Simulation summary

At the hybrid DFT (HSE06) level, Al7As3Bi4 (R3m) shows a calculated minimum direct band gap of 0.247 eV. According to hybrid DFT (HSE06), Zn4SSe2Te (R3m) has a calculated minimum direct band gap of 1.393 eV. According to DFT-LDA, HgPb2SnS4 (C2/m) (remark: doubtful: the gap is so narrow that the bands may be crossed or inverted) has a calculated minimum direct band gap of 0.317 eV. Experiment gives Kr (Fm-3m) a band gap of 11.6 eV (exciton series limit in absorption and reflection). At the r2SCAN+D3(BJ) level, krypton (P63/mmc) shows a calculated minimum direct band gap of 8.046 eV. In the lab, unstrained ZnO (wurtzite, P63mc) shows a band gap of 3.37 eV (bulk). At the TPSSh level, wurtzite zinc(II) oxide (P63mc) (under +1.5% shear between [11-20] and [1-100]) shows a calculated minimum direct band gap of 1.702 eV. At the GW (G0W0@r2SCAN) level, C2INO (P-1) shows a calculated minimum direct band gap of 4.706 eV. In the lab, AgGaTe2 (I-42d) at ambient pressure shows a band gap of 1.36 eV. According to hybrid DFT (HSE06), chalcopyrite silver gallium telluride (pressure: 1 GPa) has a calculated minimum direct band gap of 1.263 eV. Experiment gives MgWO4 (P2/c) a band gap of 4.95 eV (77 K, excitation threshold of thermally stimulated luminescence). At the hybrid DFT (HSE06) level, huanzalaite (magnesium tungsten oxide) shows a calculated minimum direct band gap of 4.851 eV.